{"formula": "germanium-IV", "measured": "Ge (Fd-3m): volume 22.64 Å³/atom (298 K, diffraction)", "xc": "GGA-PBE", "volume per atom [A^3/atom]": 22.0}